DFT results

crystal, case, experiment, theory, calculated band gap [eV]
oP10-B₄Fe, [010] axis strained uniaxially by +3%, "unstrained B4Fe (Pnnm): band gap = 0 eV (a metal, no gap)", hybrid DFT (HSE06), 0.00